formula & space group & system & theory & result & measured \\
\hline
dicopper tin trisulfide (Cu$_{2}$SnS$_{3}$) & Cmc2$_{1}$, orthorhombic & (110) face, 11.4 Å film & DFT-LDA & VBM depth below vacuum 5.31 eV & Cu2SnS3 (Cc): ionisation energy = 5.18 eV (powder, photoemission yield spectroscopy) \\
In4AlP4Sb & Imm2 & (100) surface, 8.4 Å film & r2SCAN meta-GGA & calculated band gap E$_{g}$ 0.92 eV & - \\
Zr2TiMoSe8 & C2/m & sheet, 1 layer & rVV10 & energy of cleavage 0.47 J m⁻² & - \\
Ni$_{6}$Zn$_{2}$Ge & P$\bar{6}$2m, hexagonal & neutral antisite Ge on the Ni sublattice (Ge$_{\mathrm{Ni}}$) (12-fold site), 27-atom cell, from the pure elements & r2SCAN meta-GGA & E$_{form}$ 0.39 eV & - \\